Hf3Zr2N5 in R-3m, at 4 GPa | MS2 | density of states within about 0.2 eV of the Fermi energy: 0.318 states/eV per atom
ZnCdMg2Te4 in R3m, no. 160 | DFT (LDA) | me*: 0.12 m0
ZnAl2S4 in Fd-3m | DFT-PBE | total (electronic + ionic) dielectric constant: 11
AlInN2 in P3m1, no. 156, +0.5% uniaxial strain along [0001] | DFT-PBEsol | volume per atom: 13 Å3/atom
MnAl6 in Cmcm | DFT-PBEsol | density of states within about 0.4 eV of the Fermi energy: 0.332 states/eV per atom
gray Se | r2SCAN+D3(BJ) | wavenumber of the lowest-lying optical phonon at the Brillouin zone centre (negative if imaginary): 106.5 cm-1
Ti2ScKO6 in I-42m, no. 121 | DFT-PBEsol | E_form: -2.9 eV/atom
zinc-blende GaN in F-43m | MACE-MPA-0 (machine-learned potential) | GH: 97.86 GPa | isotropic Young's modulus in the Voigt–Reuss–Hill (VRH) scheme: 242.0 GPa | stiffness matrix element C11: 222.1 GPa | stiffness matrix element C12: 118.5 GPa | stiffness matrix element C44: 149.6 GPa | Voigt-Reuss-Hill Poisson ratio ν_VRH: 0.236; vs measured: C11 = 285 GPa (4.7 K, picosecond acoustics); GaN (F-43m): Young's modulus = 293 GPa (film, Berkovich nanoindentation), C12 = 149 GPa (film, 515 nm, 295 K, surface Brillouin scattering), C44 = 157.7 GPa (film, 515 nm, 295 K, surface Brillouin scattering); GaN (P63mc): Poisson's ratio = 0.18 (single crystal, 298 K); GaN (wurtzite, P63mc): shear modulus = 121 GPa (single crystal, indentation)